Simulation summary

Hf<sub>2</sub>NbTi<sub>3</sub>C<sub>6</sub> (C2/m, No. 12), ε<sub>biax</sub> = -3.6% in the (001) plane, all other strains zero / DFT (PBE) / DOS near E<sub>F</sub> (about ±0.4 eV): 0.205 states/eV per atom / elastic strain energy: 67.06 meV per atom / average in-plane stress (tensile positive): -28.43 GPa
MnSe (manganese(II) selenide) (Fm-3m, No. 225) / DFT (r2SCAN) (remark: not the ground state; doubtful: so small a gap may close between the k-points) / calculated energy gap: 0.0 eV [measured: band gap 2.5 eV (NaCl type)]
Si5CGe4 (Imm2), +0.5% biaxial strain in the (001) plane / GFN1-xTB (tight binding) / lowest Γ-point phonon frequency excluding acoustic modes (imaginary reported as negative): 72.14 1/cm
Ti2SiO2 (I-4m2) / PBE+D3(BJ) / average volume per atom: 16 Å3/atom
ordered Sc<sub>0.5</sub>Ga<sub>0.5</sub>N (P3m1, No. 156), (11-20)-plane biaxial strain: +1% / DFT (PBE) / average volume per atom: 13 Å3/atom
TaSbO<sub>5</sub> (I4mm, No. 107), P = 10 GPa / DFT (PBE) / electron effective mass: 1.25 m_e
Sr<sub>6</sub>FeNi<sub>3</sub>O<sub>12</sub> (R32, No. 155) / PBE+U / average volume per atom: 13 Å3/atom
Au (Fm-3m) / DFT (r2SCAN) / DOS near E<sub>F</sub> (about ±0.2 eV): 0.271 states/eV per atom / average v<sub>F</sub>: 14.19 10⁵ m/s / G<sub>Hill</sub>: 18.56 GPa / aggregate Young's modulus Y (VRH): 53.54 GPa / single-crystal elastic constant C11: 169.8 GPa / single-crystal elastic constant C12: 147.8 GPa [measured: shear modulus 27 GPa (approximate value), Young's modulus 77 GPa (298 K, commercially pure), C11 190 GPa, C12 163.8 GPa (single crystal)]